Computed values

formula, space group, case, measured, theory, remark, result
Mg3SSeTe, P3m1, "Sb substituting for Mg (next to 1 S and 3 Se), 1 in 12", -, revPBE, "doubtful: the moment doesn't fit the electron count, so bands are partly filled on this k-mesh", net spin moment of the cell 0.778 μB; largest spin moment on one atom 0.208 μB
Sn4SSe7, Pm, "neutral S-on-Sn antisite (site 3 of 4), 24-atom cell, from the pure elements", -, PBE+D3(BJ), -, formation energy 2.23 eV
Rb2HgO2, Fmmm, -, Rb2HgO2 (I4/mmm): volume 24.39 Å³/atom (diffraction), MACE-MPA-0 (machine-learned potential), -, volume 25.7 Å³/atom
TaAsBr, R3m, "sheet, 3-layer slab", -, PBE+D3(BJ), -, density of states within about 0.2 eV of the Fermi level 0.988 states/eV per atom
TiNbInC, P-6m2, "Pb substituting for In (next to 6 In and 6 Nb), 1 in 8", -, LDA, doubtful: it includes the strain energy of another functional's geometry, substitution energy 0.59 eV
AgBiS2, R-3m, "neutral Ag on the Bi site (AgBi), simulation box of 28 atoms", undoped AgBiS2 (phase not stated): band gap 0.9 eV (reflectivity), PBE, -, computed widest gap near the Fermi level 0.718 eV; computed gap between filled and empty levels 0.000 eV
MoNiSi, F-43m, "(110) surface, d_slab = 5.9 Å", -, BLYP, -, magnetic moment 0.19 μB/atom
ordered Mg0.25Cd0.25Zn0.5S, P3m1, -, -, PET-OMat-S (machine-learned potential), -, bulk modulus 60 GPa